{"compound": "Ru-Rh-Co compound RuRh2Co", "space_group": "R-3m", "method": "vdW-DF", "electronic DOS in a window of about ±0.2 eV centered on the Fermi energy [states/eV per atom]": 1.227, "mean Fermi velocity ⟨vF⟩ [10⁵ m/s]": 4.315, "spin polarisation near the Fermi level [%]": -12.68, "highest spin moment of any atom [μ_B]": 1.620}
{"compound": "ordered HfS0.5Se1.5", "space_group": "P2/m", "system": "2D form, 1-layer slab", "experimental value": "bulk HfS0.5Se1.5 (alloy, P-3m1): band gap 1.35 eV (300 K, optical absorption edge)", "method": "rVV10", "calculated smallest direct gap [eV]": 0.741}
{"compound": "AlNi3Te4Br4", "space_group": "P1", "method": "r2SCAN+D3(BJ)", "remark": "doubtful: it includes the strain energy of another functional's geometry", "ΔHf [eV atom⁻¹]": -0.5}
{"compound": "cobalt aluminum silicide Co2AlSi2", "space_group": "P-3m1", "system": "nickel replacing cobalt (Ni_{Co}), 1 out of 18", "method": "optB86b-vdW", "remark": "doubtful: it includes the strain energy of another functional's geometry", "energy of substitution [eV]": 0.0}
{"compound": "lead telluride PbTe2", "space_group": "Pa-3", "system": "neutral lead antisite on the tellurium site (Pb_{Te}), supercell of 24 atoms, under lead-rich conditions", "method": "LDA", "formation energy [eV]": 0.5}
{"compound": "CoC6N6H3", "space_group": "P-31m", "system": "neutral lithium in an interstitial position (Li_{i}), 32-atom supercell, elemental reference states", "method": "SevenNet-0 (machine-learned potential)", "formation energy [eV]": -3.3}
{"compound": "YNi2Zn4", "space_group": "P42/mnm", "system": "(001) surface, 10.1 Å film", "method": "LDA", "workfunction [eV]": 4.5}
{"compound": "NbMoN", "space_group": "P4/nmm", "system": "(100) surface, 10.8 Å film", "method": "HSE06", "electronic DOS in a window of about ±0.2 eV centered on the Fermi energy [states/eV per atom]": 0.381}
{"compound": "(11-20) NaGeP surface", "space_group": "P6_3mc", "system": "10.9-Å-thick slab", "method": "r2SCAN+rVV10", "E_vac − E_CBM [eV]": 3.2}
{"compound": "In6Ga2As5Sb3", "space_group": "Pm", "system": "tin replacing arsenic (Sn_{As}) (site 3 of 5), 1 out of 10", "method": "r²SCAN", "unit cell dimension a [Å]": 8.682, "unit cell dimension b [Å]": 4.374, "unit-cell edge length c [Å]": 12.54, "doped-site bond distance d_avg, averaged over the 4 nearest neighbours [Å]": 2.793, "volumetric strain based on volume per atom [%]": 1.142}
{"compound": "alpha-Co", "space_group": "P6_3/mmc", "experimental value": "ordered moment 1.71 μB (powder, for Co)", "method": "PBEsol", "spin polarisation near the Fermi level [%]": -42.21, "highest spin moment of any atom [μ_B]": 1.552}
{"compound": "zirconium titanium molybdenum carbide Zr3TiMoC5", "space_group": "Cm", "method": "HSE06", "electronic DOS in a window of about ±0.4 eV centered on the Fermi energy [states/eV per atom]": 0.171}
{"compound": "Cd2Hg4Se3Te3", "space_group": "Cm", "system": "gallium replacing mercury (Ga_{Hg}) (next to 2 Se and 2 Te), 1 out of 12", "method": "r²SCAN", "unit cell dimension a [Å]": 7.781, "unit cell dimension b [Å]": 13.50, "unit-cell edge length c [Å]": 7.783, "doped-site bond distance d_avg, averaged over the 4 nearest neighbours [Å]": 2.567, "volumetric strain based on volume per atom [%]": -0.562}
{"compound": "Ge2Bi3SbTe8", "space_group": "Cm", "method": "HSE06", "calculated energy band gap [eV]": 0.6}
{"compound": "(100) GaAl4As3Sb2 surface", "space_group": "I-4m2", "system": "8.3-Å-thick slab", "method": "r²SCAN", "E_vac − E_CBM [eV]": 4.0}
{"compound": "Hf3TiS3Se5", "space_group": "Pm", "system": "2D form, 2-layer-thick film", "method": "TM", "E_vac − E_CBM [eV]": 5.3}
{"compound": "W-Zn-Al compound WZnAl2", "space_group": "I4/mmm", "system": "germanium replacing aluminum (Ge_{Al}), 1 out of 18", "method": "optPBE-vdW", "energy of substitution [eV]": 0.9}
{"compound": "Bi4Si3O12", "space_group": "I-43d", "method": "rSCAN", "remark": "doubtful: it includes the strain energy of another functional's geometry", "ΔHf [eV atom⁻¹]": -2.2}
{"compound": "scandium indium manganese selenide ScInMnSe3", "space_group": "Cmcm", "method": "HSE06", "remark": "not the ground state", "magnetic moment [Bohr magnetons per atom]": 0.8}
{"compound": "Sn3Si5C3Ge5", "space_group": "Pm", "system": "antimony replacing germanium (Sb_{Ge}) (site 1 of 5), 1 out of 10", "method": "r2SCAN+SOC", "electronic DOS in a window of about ±0.4 eV centered on the Fermi energy [states/eV per atom]": 0.129}
{"compound": "Mg-Zr compound MgZr3", "space_group": "Pmmn", "system": "(100) surface plane, 10.3-Å-thick slab", "method": "LDA", "workfunction [eV]": 4.3}
{"compound": "Ta-Mo compound TaMo2", "space_group": "P4/mmm", "system": "neutral missing molybdenum atom (V_{Mo}) (next to 10 Mo and 4 Ta), periodic cell with 24 atoms", "method": "MS-B86bl", "electronic DOS in a window of about ±0.4 eV centered on the Fermi energy [states/eV per atom]": 0.677}
{"compound": "Ca-Mg-Sn compound CaMg4Sn3", "space_group": "P4/mmm", "method": "LDA", "ΔHf [eV atom⁻¹]": -0.3}
{"compound": "hafnium oxide HfO2", "system": "thin (110)-oriented layer, around 11 Å in thickness", "method": "PBEsol", "unit cell dimension a [Å]": 5.041, "unit cell dimension b [Å]": 7.246, "average nearest-neighbour interatomic distance [Å]": 2.037, "thickness t measured between outermost atomic centres [Å]": 9.368}